At the r2SCAN level, the Nb$_\text{Ni}$ defect in Ti$_2$Ni (No. 227) (1 in 8) shows an a-axis lattice constant of 11.37 Å, an avg. dopant–NN distance (12 neighbors) of 2.759 Å and a lattice volume change on a per-atom basis of 3.236 %. At the HSE06 level, the (100) surface plane of ordered Rb$_{0.5}$Li$_{0.5}$Br (No. 71) (6.4 Å film) shows an ionisation energy of 6.50 eV. At the r²SCAN+rVV10 level, the (010) surface plane of HCdOF (No. 31) (11.0 Å film) shows an E$_{vac}$ − E$_{CBM}$ of 4.46 eV. According to HSE06, the (010) surface plane of AgCu$_9$ (No. 12) (3.6 Å film) (remark: doubtful: it includes the strain energy of another functional's geometry) has a surface formation energy of 1.31 J m⁻². According to PET-MAD-S 1.6 (machine-learned potential), Ta5Sb4 (I4/m) has an enthalpy of formation of -0.19 eV/atom. At the SCAN+rVV10 level, the neutral Cu$_\text{i}$ defect in ordered CdS$_{0.4}$Se$_{0.4}$Te$_{0.2}$ (No. 1) (30-atom cell, from the pure elements) (remark: doubtful: it includes the strain energy of another functional's geometry) shows a formation energy E$_f$ of 1.82 eV. At the HSE06 level, the Al$_\text{Ge}$ defect in SrCd$_2$Ge$_2$ (No. 139) (1 in 10) shows an average DOS within approximately ±0.4 eV of the Fermi level of 0.254 states/eV per atom. According to rSCAN, ZrPd$_3$Hg$_4$ (No. 139) (remark: doubtful: it includes the strain energy of another functional's geometry) has a mixing enthalpy with respect to P4/mmm ZrHg and P4/mmm PdHg of 130.1 meV per atom. According to r2SCAN, Co3Si2 (P-6m2) has an a-axis lattice constant of 3.780 Å and a c-axis lattice parameter of 4.730 Å. According to r²SCAN+rVV10, the (110) surface plane of caesium silver iron chloride double perovskite (7.1 Å film) (remark: not the ground state; doubtful: it includes the strain energy of another functional's geometry) has a surface formation energy of 0.32 J m⁻². At the HSE06 level, Si$_4$C$_3$Ge (No. 31) (remark: doubtful: it includes the strain energy of another functional's geometry) shows an enthalpy of formation of 0.14 eV/atom. At the LDA level, a neutral Mg vacancy in CsRbMg2Sb2 (P4mm) (24-atom cell, from the pure elements) (remark: doubtful: it includes the strain energy of another functional's geometry) shows a formation energy E$_f$ of 2.57 eV. At the WC level, the Au$_\text{Rh}$ defect (site 1 of 4) in Rh$_8$Pt$_3$ (No. 12) (1 in 24) shows an average DOS within approximately ±0.4 eV of the Fermi level of 1.549 states/eV per atom. According to HSE06, the (11-20) surface plane of BaRhCu$_2$ (No. 160) (8.6 Å film) has a vacuum work function of 2.87 eV. According to TASK, Se substituting for O (4-fold site) in hexagonal Gd2O3 (P-3m1) (1 in 18) has a net magnetic moment of the simulation cell (spin only) of 84 Bohr magnetons and a maximum local spin moment of 6.753 Bohr magnetons. At the HSE12s level, the (001) surface of orthorhombic SrSnO3 (Pnma) (8.6 Å film) shows an ionisation energy of 7.22 eV. Experiment gives SrSnO3 (Pnma) an ionisation energy of 7.923 eV (film, 11 nm, in situ UPS).